First-principles data

Q: What does r2SCAN+rVV10 give for CuNb2Se4 [Pnnm]?
A: The formation energy is -0.8 eV/atom.

Task: estimate the r2SCAN+rVV10 result for La2CuGa3 [P6/mmm].
Answer: net magnetic moment 0.0 μB/atom

Task: estimate the r2SCAN+U+V result for α-manganese telluride (element: Mn).
Answer: mean U by linear response in r2SCAN 4.64 eV and mean V to the ligands by linear response in r2SCAN 0.12 eV

Q: What does DD-r2SCANH with spin-orbit coupling give for rhombohedral NbSBr [R3m]?
A: The excess of the least direct gap over the band gap by DD-r2SCANH is 0.02 eV.

Q: What does DFT-PBE give for Ti2CrAl5 [I4/mmm]?
A: The largest atomic moment is 2.08 μB, the magnetisation is 0.19 T, the size of the spin polarisation at Fermi level is 12 % and the lead of parallel spins over the best other order is 25 meV per magnetic atom.

Q: What does DFT-r2SCAN give for monoclinic CoGeO3(OH) [Pm] (ISPIN = 1)?
A: The computed band gap is 1.4 eV.

Q: What does DFT-HSE06 give for cubic MgZrOsSn [F-43m]?
A: The computed least direct gap is 1.03 eV.

Task: estimate the DFT-r2SCAN result for monoclinic Pb2TiTcO6 [C2/m].
Answer: magnetisation 0.00 T

Task: estimate the DFT-r2SCAN result for orthorhombic Sc6RuRhAl [Immm].
Answer: formation energy -0.5 eV/atom

Q: What does DFT-r2SCAN give for rhombohedral Ba2Ru3Zn14 [R-3m]?
A: The largest atomic moment is 0.48 μB, the magnetisation is 0.08 T, the size of the spin polarisation at Fermi level is 3 % and the lead of parallel spins over the best other order is 14 meV per magnetic atom.

Task: estimate the r2SCAN+rVV10 result for orthorhombic palladium(II) chloride [Imma].
Answer: formation energy -0.7 eV/atom
Experimentally, PdCl2 (phase not stated) has a formation enthalpy of -198.7 kJ/mol, or -0.6865 eV/atom (298 K).

Task: estimate the DFT-PBE result for Li2AgSb [F-43m].
Answer: volume 18 Å³/atom
Experiment gives it a volume of 17.83 Å³/atom (diffraction).

Task: estimate the r2SCAN+U result for monoclinic LiCo2CrO4 [P2/m].
Answer: computed least direct gap 2.17 eV

Task: estimate the DFT-r2SCAN result for trigonal V3BrCl5 [P31m].
Answer: density 3.24 g/cm³, energy above competing phases 3 meV/atom and cohesive energy 4.07 eV/atom

Q: What does r2SCAN+rVV10 give for Tl3TaS4 [P-43n]?
A: The formation energy is -0.7 eV/atom.

Q: What does DFT-r2SCAN give for tetragonal LuAgSn2 [P4/mmm]?
A: The bulk modulus is 73 GPa.

Task: estimate the DFT-r2SCAN result for Be3SiO5 [Cmc21].
Answer: formation energy -3.0 eV/atom

Q: What does DFT-r2SCAN give for orthorhombic ReRuP [Pnma]?
A: The formation energy is -0.3 eV/atom.

Task: estimate the DFT-r2SCAN result for rhombohedral Na2FeRuO6 [R3].
Answer: volume 12 Å³/atom

Q: What does r2SCAN+rVV10 give for BAsO3 [R3c]?
A: The computed band gap is 4.4 eV.

Task: estimate the r2SCAN+rVV10 result for defect chalcopyrite zinc indium selenide.
Answer: net magnetic moment 0.0 μB/atom

Task: estimate the r2SCAN+rVV10 result for tetragonal rubidium cadmium fluoride [P4/mbm].
Answer: density 5.02 g/cm³, energy above competing phases -14 meV/atom and cohesive energy 3.68 eV/atom
Experimentally, RbCdF3 (perovskite (cubic), Pm-3m) has a density of 4.971 g/cm³ (298 K, X-ray).

Task: estimate the DFT-r2SCAN result for orthorhombic TlFeBr3 [Imma].
Answer: volume 28 Å³/atom

Q: What does DFT-r2SCAN give for Cr2PN3 [Cmc21]?
A: The net magnetic moment is 0.0 μB/atom.

Task: estimate the DFT-r2SCAN result for orthorhombic TaVNi [Cmcm].
Answer: formation energy -0.2 eV/atom

Q: What does r2SCAN+rVV10 give for trigonal cadmium phosphorus triselenide [P-31c]?
A: The density is 5.07 g/cm³, the energy above competing phases is -87 meV/atom and the cohesive energy is 3.01 eV/atom.
In the lab, Cd2P2Se6 (rhombohedral, R-3) shows a density of 5.2 g/cm³ (calculated from X-ray cell).

Q: What does DFT-r2SCAN give for CuAl2-type Ta2Ni?
A: The bulk modulus is 232 GPa.

Task: estimate the DFT-r2SCAN result for LuRh3Pb2 [P-3m1].
Answer: formation energy -0.4 eV/atom

Q: What does r2SCAN+U give for triclinic RaLaCoMnO6 [P-1]?
A: The largest atomic moment is 2.96 μB, the magnetisation is 0.00 T and the lead of parallel spins over the best other order is -8 meV per magnetic atom.

Q: What does r2SCAN+U give for tetragonal MnV3O4 [I4/mmm]?
A: The density is 5.51 g/cm³ and the energy above competing phases is 36 meV/atom.

Task: estimate the DFT-HSE06 result for orthorhombic Hf3GeO8 [Pca2_1].
Answer: volume 11 Å³/atom

Task: estimate the DFT-r2SCAN result for rhombohedral cobalt titanate [R3c].
Answer: formation energy -2.5 eV/atom
In experiments on CoTiO3 (R-3), the formation enthalpy is -291.5 kcal/mol, or -2.528 eV/atom (298 K).